With PBE, we obtain for PbZnS2 [R-3m, No. 166] a unit cell dimension a of 3.895 Å, a unit-cell parameter c of 19.57 Å, a density of 6.521 g/cm3 and a ⟨dNN⟩ of 2.703 Å.

Calculations on WVAs2Cl2 [P-6m2, No. 187] with r2SCAN+rVV10 yield a D(E) averaged from about 0.2 eV below to about 0.2 eV above EF of 0.564 states/eV per atom.

With PBE, we obtain for WMoCu3Al3 [Pmm2, No. 25] an average volume per atom of 14.1 A^3/atom.

With SevenNet-l3i5+D3(BJ) (machine-learned potential), we obtain for K3Cl2I [P-6m2, No. 187] (2 GPa) an average volume per atom of 31.5 A^3/atom.

With PW91, we obtain for CdCuS2 [R3m, No. 160] (keeping the CdMnS2 lattice) a calculated electronic band gap of 0.00 eV.

With revPBE+D3, we obtain for wurtzite InN [P63mc] (remark: without LO-TO splitting) a highest phonon wavenumber at q = 0 (without LO–TO splitting) of 560 cm-1. Measurements on InN (F-43m) find a highest zone-centre phonon of 457 cm⁻¹ (film, Raman scattering).

With PBE, we obtain for Ag4Br3Cl [Pm-3m, No. 221] a unit cell dimension a of 5.793 Å, a density of 6.036 g/cm3 and a ⟨dNN⟩ of 2.897 Å.

Calculations on PtPbCSn [P3m1, No. 156] with MACE-MPA-0 (machine-learned potential) yield a C44 of 7.64 GPa, a Poisson's ratio νH in the Hill approximation of 0.380, an aggregate compressional wave velocity VP of 2.891 km s⁻¹, a S-wave velocity of the polycrystalline material of 1.274 km s⁻¹ and a Debye temperature from elastic constants of 153.9 K.

With LDA, we obtain for Mg3Zn5O8 [Pm] (-2% uniaxial strain along [001]) a longest O bond length in the first coordination shell of 1.969 Å and an average strain perpendicular to the loading direction of 0.730 %.

Calculations on anti-K2NiF4-type Ca4Sb2O with PBE yield a density of 3.835 g/cm3, a ⟨dNN⟩ of 2.696 Å, a unit cell dimension a of 4.712 Å, a unit-cell parameter c of 16.38 Å and an average distance from the Ca site to its first coordination shell of 2.473 Å. In the lab, it shows a = 4.677, c = 16.342 Å (diffraction).

Calculations on TiSnTaS6 [P3m1, No. 156] ((0001) in-plane biaxial strain of +2%) with r2SCAN+D3(BJ) yield a D(E) averaged from about 0.2 eV below to about 0.2 eV above EF of 0.322 states/eV per atom, a strain-induced change in total energy of 9.110 meV per atom and a half-trace of the in-plane stress tensor (compression negative) of 3.539 GPa.

Calculations on Ti3NbN4 [P4/mmm] (+2.4% uniaxial strain along [110], other dimensions held) with SevenNet-l3i5 (machine-learned potential) yield a strain-induced change in total energy of 8.321 meV per atom and a σ_uniaxial (tensile > 0) of 10.64 GPa.